Computed values

GaAl2Se3Br2 in P-3m1 | r²SCAN+D4 | calculated band gap: 0.8 eV
RbTaO2(OH)2 in P31m, #157 | GW (G0W0@r²SCAN) | calculated band gap: 5.6 eV
K3InSiS4 in P21, #4 | r²SCAN | calculated band gap: 3.0 eV
Hf3GeO8 in I-42m, #121 | r²SCAN | calculated band gap: 5.2 eV
HgAlS2 in C2/m, #12 | r²SCAN+rVV10 | calculated band gap: 2.4 eV
La4Ac2TlIn in P4/mmm, #123 | r²SCAN+rVV10 | calculated band gap: 0.0 eV
half-Heusler NbIrGe in F-43m | r²SCAN | calculated band gap: 0.8 eV
NbOBrF in C2 | HSE | calculated band gap: 1.5 eV
KReP2 in P63/mmc, #194 | HSE | calculated band gap: 1.1 eV
ordered KBr0.5Cl2.5 in R-3m, #166 | evGW0 | calculated band gap: 5.3 eV
K5Au2AsO4 in P-42m, #111, start: r²SCAN | GW (G0W0@r²SCAN) | calculated band gap: 2.6 eV
CdHfF6 in Fm-3m, #225 | HSE | calculated band gap: 8.0 eV
LiB6C in Amm2, #38 | GW (G0W0@r²SCAN) | calculated band gap: 2.4 eV
RbBiS2 in R-3m, #166 | DD-r²SCANH with spin-orbit coupling | calculated band gap: 1.8 eV; vs measured: band gap 1.36 eV (300 K, thermal gap)
RbB2F7 in C2/c, #15 | HSE | calculated band gap: 10.5 eV
CaMg2Bi2 in P-3m1 | QSGW | calculated band gap: 1.6 eV
CuI3 in Cm | HSE | calculated band gap: 1.3 eV
HoCuGeCl6 in R3, #146 | HSE (remark: 4f levels left out) | calculated band gap: 3.9 eV
Sr3Al4Si2 in P-3m1, #164 | r²SCAN | calculated band gap: 0.0 eV
ZnPtTeO6 in P312, #149 | HSE | calculated band gap: 3.3 eV
IrICl2 in Cmcm, #63 | r²SCAN+rVV10 | calculated band gap: 0.0 eV
Pb2InSbO6 in R3, #146 | HSE | calculated band gap: 2.9 eV
ZnBr3Cl in P21/m, #11 | DD-RSH-CAM with spin-orbit coupling | calculated band gap: 4.1 eV
KPd2Sb2 in I4/mmm, #139 | r²SCAN | calculated band gap: 0.0 eV